Calculated properties

[PBE+D3(BJ)] W3VS6Se2 [P3m1, no. 156]: density = 7.438 g cm⁻³, mean nearest-neighbor separation = 2.414 Å, unit-cell parameter a = 3.184 Å, cell length c = 24.23 Å, ⟨d⟩ from the V site to its 6 NNs = 2.352 Å
[PBE] CuIn5S4Se4 [Cmm2], -1.5% uniaxial strain along [010]: volume per atom = 27.3 Å3/atom
[PBEsol] Na5LiF6 [C2/m, no. 12], uniaxial strain ε = -1.5% along [100]: volume per atom = 11.7 Å3/atom
[PBE] ordered Hf0.5Zr0.5O2 [Pmmn, no. 59] (remark: doubtful): hole eff. mass (directional harmonic avg.) = 1.264 m0
[PET-OMAD-S (machine-learned potential)] Ge3Si8C [Cm, no. 8], ε = -4.5% along [100], all other strain components zero: strain energy Es = 14.30 meV atom⁻¹, σ (uniaxial, tension positive) = -5.176 GPa
[PBE] B20 CoSi [P213], +1.5% biaxial strain in the (111) plane, other dimensions held: mean nearest-neighbor separation = 2.333 Å, minimum first-shell distance around Si = 2.314 Å, maximum first-shell bond length around silicon = 2.787 Å
[PBEsol] WSiC2 [P3m1, no. 156], uniaxial strain ε = -1% along [11-20]: unit-cell parameter a = 3.092 Å, cell length c = 16.68 Å, density = 8.566 g cm⁻³, mean nearest-neighbor separation = 1.930 Å, minimum first-shell distance around W = 2.012 Å, maximum first-shell bond length around tungsten = 2.126 Å
[PBE] Ga3InBi4 [Cm]: formation energy = 0.04 eV/atom
[HSEsol] SnO2 [P63mc, no. 186]: calculated band gap = 3.02 eV [observed: SnO2 (phase not stated): band gap 3.6 eV (macroscopic bulk)]
[PBE] NbP [I41md]: lowest zone-center optical phonon frequency (negative if imaginary) = 179.9 1/cm
[PBEsol] ZrSiO4 [P4/nbm], +3% shear strain between [100] and [001] (remark: doubtful): hole eff. mass (directional harmonic avg.) = 1.900 m0
[PBE+U] LiNiHf2F11 [C2/m, no. 12]: formation energy = -3.71 eV/atom
[PBE+U] Na2MgVF7 [Imma, no. 74]: volume per atom = 13.1 Å3/atom
[r2SCAN] Li2ZnCoF7 [Imma]: calculated band gap on the k-point mesh, which may exceed the true gap (0 if below 0.1 eV) = 0.94 eV
[PBEsol] ordered SrHf0.5Ti0.5O3 [Pmm2, no. 25], (001) plane strained biaxially by +1.5% (remark: doubtful): hole eff. mass (directional harmonic avg.) = 1.429 m0
[MACE-MPA-0 (machine-learned potential)] LuTaO4 [P1]: bulk elastic modulus = 149 GPa
[PET-OMAD-S (machine-learned potential)] Ti2MoNi [Fm-3m, no. 225]: volume per atom = 14.0 Å3/atom
[PBEsol] LiInPI [R3m], at 0.5 GPa: conduction-band effective mass = 0.40 m0
[r2SCAN] Li2VNbO6 [R-3, no. 148], with the lattice vectors of Li2TaNbO6 (remark: doubtful): hole eff. mass (directional harmonic avg.) = 2.627 m0
[PBE] cubic Cs3Sb [Fm-3m]: unit-cell parameter a = 9.329 Å, density = 4.258 g cm⁻³, mean nearest-neighbor separation = 4.039 Å, minimum first-shell distance around Cs = 4.039 Å, maximum first-shell bond length around cesium = 4.039 Å [observed: a = 9.128 Å (powder), density 4.4 g/cm³ (cubic)]
[SevenNet-l3i5 (machine-learned potential)] Sc2AlN3 [R3, no. 146]: bulk elastic modulus = 154 GPa
[r2SCAN] ordered Ge0.25Si0.75O2 [C2, no. 5], (001) plane strained biaxially by -1%: maximum first-shell bond length around germanium = 1.739 Å
[PBEsol] RhO2 [Fm-3m, no. 225]: DOS within ~0.2 eV of EF = 0.463 states/eV per atom, mean Fermi speed = 4.567 10⁵ m/s
[PET-OMAD-S (machine-learned potential)] GeBiTe2 [P2/m, no. 10], ordering with P2/m symmetry, 67% of pairs unlike (remark: doubtful: it relaxed to a cell whose proportions differ from the given one's by over 8%): volume per atom = 29.6 Å3/atom